When Ba2SrSnHf4O12 (space group I4/mmm) is calculated with MACE-MPA-0 (machine-learned potential), the formation energy is -3.29 eV per atom.
We ran PET-OMat-S (machine-learned potential) on FeNiB2 (space group P21/m) and found that its formation energy is -0.32 eV per atom.
Experiment gives ZrO2 (baddeleyite, P21/c) a formation enthalpy of -258.2 kcal/mol, or -3.732 eV/atom. We ran GGA-PBEsol on ZrO2 (space group P42/nmc) and found that its formation energy is -3.50 eV per atom.
When FeCo4 (space group Immm) is calculated with PET-OMat-S (machine-learned potential), the formation energy is 0.02 eV per atom.
When a two-dimensional crystal of CaMg2I6 (space group C2/m) (1 monolayer) is calculated with PBE+D3(BJ), the formation energy is -1.51 eV per atom.
We ran DFT-LDA on Ge9SnSi2 (space group Cm) and found that its formation energy is 0.02 eV per atom.
We ran GGA-PBE on Na2PNbS6 (space group R3) and found that its formation energy is -0.63 eV per atom.
Experiment gives HfTiO4 (orthorhombic alpha-PbO2 type, disordered, Pbcn) a formation enthalpy of -2034 kJ/mol (powder, 298 K, oxide-melt solution calorimetry with tabulated oxide enthalpies). We ran WC on HfTiO4 (space group C2/m) (remark: doubtful: it includes the strain energy of another functional's geometry) and found that its formation energy is -3.41 eV per atom.
When ZrSc3B2C4 (space group Amm2) is calculated with LAK (remark: doubtful: it includes the strain energy of another functional's geometry), the formation energy is -0.67 eV per atom.
We ran r2SCAN meta-GGA on Al4SbAs3 (space group P-43m) and found that its formation energy is -0.51 eV per atom.
When anti-CdI2-type Ti2O (space group P-3m1) is calculated with GGA-PBE, the formation energy is -1.81 eV per atom.
When HfSnS2Se2 (space group P2/m) is calculated with PET-MAD-S 1.6 (machine-learned potential) (remark: doubtful: it includes the strain energy of another functional's geometry), the formation energy is -1.05 eV per atom.
We ran PBE+D4 on a two-dimensional crystal of MgZnBr4 (space group P2/m) (1 monolayer) (remark: doubtful: it includes the strain energy of another functional's geometry) and found that its formation energy is -1.36 eV per atom.
We ran GGA-PBEsol on Al3Ga3AsP5 (space group Cm) and found that its formation energy is -0.46 eV per atom.
When NiAgIn4 (space group I422) is calculated with SevenNet-0 (machine-learned potential), the formation energy is -0.05 eV per atom.
We ran PET-OMat-S (machine-learned potential) on Li9Al4 (space group P-1) and found that its formation energy is -0.16 eV per atom.